Calculated properties

Within GGA-PBEsol, the RhTa(101) surface (space group P4/mmm, #123) (9.1 Å slab) (remark: doubtful: the cells may differ in a second way, such as a distortion that only some of them made, so their differences needn't come from the stated change) is found to have a density of electronic states g(E) within roughly 0.2 eV on either side of the Fermi level of 0.887 states/eV per atom. Within GGA-PBEsol, the (001) surface of TiNi2Cu (space group Pmmn) (4.4 Å film) is found to have a density of electronic states g(E) within roughly 0.2 eV on either side of the Fermi level of 0.822 states/eV per atom. Zr3PbSrO8 (space group Cm, #8) was studied in GGA-PBEsol, where its Voigt–Reuss–Hill shear modulus equals 42.12 GPa, its Hill-averaged Young's modulus equals 111.5 GPa, its highest phonon frequency at q = 0 for the cell used in the calculation equals 631.6 cm⁻¹, its Sr2Zr3O8–Pb2Zr3O8 mixing energy (C2/m endmembers as reference) equals -0.893 meV atom⁻¹, its Voigt-Reuss-Hill Poisson ratio ν_VRH equals 0.324 and its polycrystalline P-wave velocity equals 5.279 km s⁻¹. Within r²SCAN+D3(BJ), CuC2N3 (space group Cmcm, #63) is found to have a length of lattice vector a of 3.392 Å, a b-axis lattice constant of 5.816 Å and a length of lattice vector c of 15.62 Å. As measured, CuC2N3 (Cmcm) has a = 3.563, b = 6.111, c = 15.259 Å (293 K, powder X-ray diffraction, on the paper's own axes). the In5N2P2Sb(100) surface (space group I-4m2, #119) (3.9 Å slab) was studied in HSE (remark: doubtful: it includes the strain energy of another functional's geometry), where its specific surface energy equals 0.40 J/m². Within BEEF-vdW, GaRh2CaSi (space group I4mm, #107) is found to have a density of electronic states g(E) within roughly 0.4 eV on either side of the Fermi level of 0.414 states/eV per atom. Sb_{Bi} (site 2 of 2) in GeBi4Te7 (space group P-3m1, #164) (sublattice concentration 1/12) was studied in r²SCAN (remark: doubtful: it includes the strain energy of another functional's geometry), where its ΔE_sub equals 0.34 eV. Within r²SCAN, the Fe2MnB(100) surface (space group I-4, #82) (8.3 Å slab) is found to have a specific surface energy of 2.53 J/m². Within PET-OMat-S+D3(BJ) (machine-learned potential), Te2As2S (space group R-3m, #166) is found to have a bulk modulus of 47 GPa. Within HSE, the In3Y4Mg(100) surface (space group I4/mmm, #139) (5.2 Å slab) is found to have a density of electronic states g(E) within roughly 0.2 eV on either side of the Fermi level of 0.965 states/eV per atom. Within HSE06+D3(BJ), S_{Te}^{×} in VMoS3Te (space group P-6m2, #187) (supercell of 36 atoms) is found to have a density of electronic states g(E) within roughly 0.4 eV on either side of the Fermi level of 0.133 states/eV per atom, a spin polarization ratio near the Fermi energy of 31.63 %, a total spin moment per cell of 6.462 μ_B and a maximum local spin moment of 1.204 μ_B. Within r²SCAN, Hg_{Al}^{×} in AlHg2KS4 (space group I222, #23) (pure-element reservoirs, 32-atom supercell) is found to have a formation enthalpy of 4.45 eV.